{"compound": "AgSn5 (0 1 0)", "space_group": "Cmmm, no. 65", "system": "22.0 Å slab", "method": "MS-B86bl", "remark": "doubtful: it includes the strain energy of another functional's geometry", "surface energy [J/m²]": 0.37}
{"compound": "Ba2RhIr3Sn4", "space_group": "P-4m2", "system": "neutral Sn vacancy (site 3 of 3), 30-atom cell", "method": "DFT-PBEsol", "density of states within about 0.4 eV of the Fermi level [states/eV per atom]": 0.582}
{"compound": "CrRu3 (0 0 1)", "space_group": "Pmmn, no. 59", "system": "9.2 Å slab", "method": "DFT-PBEsol", "surface energy [J/m²]": 2.96}
{"compound": "Cu5Ti", "space_group": "F-43m, no. 216", "system": "neutral antisite Ti on the Cu sublattice (16-fold site), calculated in a cell of 24 atoms", "method": "DFT-PBEsol", "density of states within about 0.4 eV of the Fermi level [states/eV per atom]": 0.868}
{"compound": "Co3Ni", "space_group": "I4/mmm, no. 139", "method": "DFT (r2SCAN)", "longitudinal speed of sound in a polycrystal [km/s]": 6.215, "transverse speed of sound in a polycrystal [km/s]": 3.345, "elastic Debye temperature [K]": 504.7}
{"compound": "In3Li4ScTe8", "space_group": "C2/m, no. 12", "method": "DFT (r2SCAN)", "volume [Å³ per atom]": 27.1}
{"compound": "Cl6K2Nb (10-10)", "space_group": "P-3m1, no. 164", "system": "11.9 Å slab", "method": "DFT (LDA)", "remark": "doubtful: it includes the strain energy of another functional's geometry", "surface energy [J/m²]": 0.15}
{"compound": "CaClInO2 (1 0 0)", "space_group": "C2/m, no. 12", "system": "5.4 Å slab", "method": "HISS", "electron affinity [eV]": 4.49}
{"compound": "β-MgMoO4", "space_group": "C2/m, no. 12", "system": "Mn on the Mo site (site 2 of 2), sublattice concentration 1/4", "method": "DFT (r2SCAN)", "remark": "doubtful", "substitution energy [eV]": 3.68}
{"compound": "AsCuIn2Te2 (1 0 0)", "space_group": "I-4m2, no. 119", "system": "4.4 Å slab", "method": "DFT-PBEsol", "surface energy [J/m²]": 0.38}
{"compound": "TiMo5Pt2", "space_group": "P-4m2", "method": "DFT (r2SCAN)", "density of states within about 0.4 eV of the Fermi level [states/eV per atom]": 0.973}
{"compound": "Al6CuNi2Pt3", "space_group": "Cmmm, no. 65", "system": "neutral antisite Al on the Ni sublattice, calculated in a cell of 24 atoms", "method": "DFT-PBEsol", "density of states within about 0.4 eV of the Fermi level [states/eV per atom]": 0.288}
{"compound": "CuHf3 (1 1 0)", "space_group": "P4/mmm, no. 123", "system": "4.4 Å slab", "method": "r2SCAN+rVV10", "work function [eV]": 4.09}
{"compound": "LiAlSe2", "space_group": "Pna21", "system": "neutral Se vacancy (site 1 of 2), 32-atom cell, from the pure elements", "method": "DFT-PBEsol", "formation energy [eV]": 3.16}
{"compound": "Cd3MgSe6Zn2", "space_group": "P3m1, no. 156", "system": "neutral antisite Zn on the Cd sublattice (site 1 of 3), calculated in a cell of 48 atoms", "method": "hybrid DFT (HSE06)", "calculated widest gap near the Fermi level [eV]": 1.791, "calculated gap between filled and empty levels [eV]": 1.791}
{"compound": "AgF2Ni (11-20)", "space_group": "R-3m, no. 166", "system": "7.3 Å slab", "method": "DFT-PBEsol", "magnetic moment [μB per atom]": 0.46}
{"compound": "FeNiPt2", "space_group": "P4/mmm, no. 123", "method": "BLYP", "density of states within about 0.4 eV of the Fermi level [states/eV per atom]": 0.942, "spin polarisation near the Fermi level [%]": -55.44, "largest spin moment on one atom [μB]": 3.182}
{"compound": "TeZn", "space_group": "P-3m1, no. 164", "method": "HSE06+D3(BJ)", "calculated widest gap near the Fermi level [eV]": 1.751, "calculated gap between filled and empty levels [eV]": 1.751, "measured": "TeZn (F-43m): band gap = 2.39 eV (2 K)"}
{"compound": "Br4CsTl", "space_group": "P212121, no. 19", "system": "Se on the Br site (site 1 of 4), 3.12% Se-doped", "method": "DFT (r2SCAN)", "lattice constant a [Å]": 6.972, "lattice constant b [Å]": 7.630, "lattice constant c [Å]": 18.14, "mean distance from the doped site to its nearest neighbour [Å]": 2.573, "change in volume per atom [%]": 0.274}
{"compound": "Ag2Rb2S2Se2Zr", "space_group": "C2, no. 5", "system": "Ti on the Zr site, sublattice concentration 1/4", "method": "DFT (LDA)", "remark": "doubtful: it includes the strain energy of another functional's geometry", "substitution energy [eV]": 0.31}
{"compound": "AgAu4Pd3Sn8", "space_group": "P-3m1, no. 164", "system": "Ga on the Sn site (site 4 of 4), sublattice concentration 1/24", "method": "DFT-PBEsol", "density of states within about 0.4 eV of the Fermi level [states/eV per atom]": 0.375}
{"compound": "BiTeS", "space_group": "C2/m", "system": "(001) surface, 11.3 Å film", "method": "hybrid DFT (HSE06)", "calculated band gap [eV]": 1.00}
{"compound": "O3TiV (1 1 0)", "space_group": "P21/m, no. 11", "system": "9.8 Å slab", "method": "DFT-PBEsol", "magnetic moment [μB per atom]": 0.24}
{"compound": "MnFe4Ni2Ga", "space_group": "Amm2", "method": "DFT-PBEsol", "remark": "doubtful", "bulk modulus [GPa]": 187}